Simulation summary

* T′-CuLa₂O₄, under biaxial strain of -2% in the (001) plane: r²SCAN mean atomic volume 14.0 Å^3/atom; vs measured: unstrained CuLa2O4 (Cmce): volume = 13.58 Å³/atom (diffraction)